Computed values

rVV10 gives YCl3 (space group C2/m, monoclinic) a volume of 29.9 Å^3/atom. Experimentally, it has a volume of 31.05 Å³/atom (diffraction).
DFT (LDA) predicts that rutile-type ZnF2 has a unit-cell edge length a of 4.630 Å and a length of lattice vector c of 3.088 Å. In the lab, it shows a = 4.703, c = 3.134 Å (296 K).
r2SCAN+rVV10 gives rock-salt RbCl (space group Fm-3m, cubic) a bulk modulus B of 19 GPa. In the lab, RbCl (Fm-3m) shows a bulk modulus of 15.58 GPa (rock salt, 298 K, isothermal, from single-crystal elastic constants, ultrasonic pulse).
DFT (r2SCAN) predicts that NbCsB2O6 (space group Pmn2_1, orthorhombic) has a volume of 14.8 Å^3/atom. As measured, it has a volume of 14.58 Å³/atom (diffraction).
HSE06+D3 predicts that argyrodite Ag8GeS6 has an enthalpy of formation of -0.21 eV/atom. Measurements on it find a formation enthalpy of -310 kJ/mol (298 K, EMF).
hybrid DFT (HSE06) gives matlockite-type BiOBr (structure relaxed with r2SCAN+rVV10) a theoretical bandgap energy of 3.04 eV. In the lab, BiOBr (P4/nmm) shows a band gap of 2.77 eV.
G₀W₀@r2SCAN predicts that alpha-Bi2Te3 (structure relaxed with r2SCAN+rVV10) has a theoretical bandgap energy of 0.91 eV. As measured, it has a band gap of 0.15 eV (0 K).
r2SCAN, corrected for spin-orbit coupling predicts that PbTl4Te3 (space group I4/mcm, tetragonal) has an enthalpy of formation of -0.34 eV/atom.